Task: estimate the DFT (PBEsol) result for ZrO2 (zirconium oxide) [I4/m, #87].
Answer: VRH shear modulus G 39.12 GPa, isotropic Young's modulus in the Voigt–Reuss–Hill (VRH) scheme 104.4 GPa, stiffness matrix element C11 165.6 GPa, stiffness matrix element C12 117.7 GPa and stiffness matrix element C13 45.87 GPa
As measured, ZrO2 (phase not stated) has a shear modulus of 95 GPa (ceramic, 298 K, dense, CaO-stabilised) and a Young's modulus of 200 GPa (ceramic, in tension).

Task: estimate the MACE-MPA-0 (machine-learned potential) result for In3N2Sb [Imm2, #44].
Answer: VRH shear modulus G 23.29 GPa, isotropic Young's modulus in the Voigt–Reuss–Hill (VRH) scheme 63.64 GPa, polycrystalline Poisson's ratio ν (Hill average) 0.366, longitudinal wave velocity of the polycrystalline aggregate 4.074 km/s, S-wave velocity of the polycrystalline material 1.873 km/s and Debye temperature derived from elastic moduli 229.2 K

Task: estimate the DFT (PBEsol) result for Si2N2O [Cmc21].
Answer: VRH shear modulus G 92.76 GPa and isotropic Young's modulus in the Voigt–Reuss–Hill (VRH) scheme 223.3 GPa
In experiments on it, the shear modulus is 90.6 GPa (polycrystal, 100% dense, ultrasonic pulse-echo overlap and resonance) and the Young's modulus is 216.5 GPa (polycrystal, 100% dense, ultrasonic pulse-echo overlap and resonance).

Q: What does PET-OMAD-S (machine-learned potential) give for In5P3As2 [R3m, #160]?
A: The VRH shear modulus G is 28.07 GPa, the isotropic Young's modulus in the Voigt–Reuss–Hill (VRH) scheme is 72.86 GPa, the stiffness matrix element C11 is 104.7 GPa, the stiffness matrix element C12 is 41.93 GPa, the stiffness matrix element C13 is 34.21 GPa and the stiffness matrix element C33 is 110.8 GPa.

Task: estimate the EAM (force field) result for ZrPd5 [F-43m].
Answer: VRH shear modulus G 46.81 GPa, isotropic Young's modulus in the Voigt–Reuss–Hill (VRH) scheme 129.5 GPa, stiffness matrix element C11 231.3 GPa, stiffness matrix element C12 161.4 GPa, stiffness matrix element C44 56.91 GPa and polycrystalline Poisson's ratio ν (Hill average) 0.383

Task: estimate the PET-MAD-S 1.6 (machine-learned potential) result for GeSi5C5Sn [Cm].
Answer: VRH shear modulus G 121.0 GPa, isotropic Young's modulus in the Voigt–Reuss–Hill (VRH) scheme 294.1 GPa, polycrystalline Poisson's ratio ν (Hill average) 0.215, Vickers hardness HV from an empirical formula 18.27 GPa, longitudinal wave velocity of the polycrystalline aggregate 8.809 km/s and S-wave velocity of the polycrystalline material 5.306 km/s

Task: estimate the DFT (PBEsol) result for In3Ga2AlAs6 (indium gallium aluminum arsenide) [C222, #21].
Answer: VRH shear modulus G 32.60 GPa, isotropic Young's modulus in the Voigt–Reuss–Hill (VRH) scheme 83.22 GPa, polycrystalline Poisson's ratio ν (Hill average) 0.277, Vickers hardness HV from an empirical formula 4.922 GPa, longitudinal wave velocity of the polycrystalline aggregate 4.484 km/s and S-wave velocity of the polycrystalline material 2.492 km/s

Task: estimate the DFT (PBEsol) result for cubic GeTe [Fm-3m].
Answer: VRH shear modulus G 47.34 GPa, isotropic Young's modulus in the Voigt–Reuss–Hill (VRH) scheme 111.4 GPa, stiffness matrix element C11 177.2 GPa, stiffness matrix element C12 -2.39 GPa and stiffness matrix element C44 29.92 GPa
Experiment gives GeTe (R3m) a shear modulus of 23.4 GPa (ultrasonic pulse-echo time of flight) and a Young's modulus of 50.9 GPa (resonant ultrasound spectroscopy at room temperature).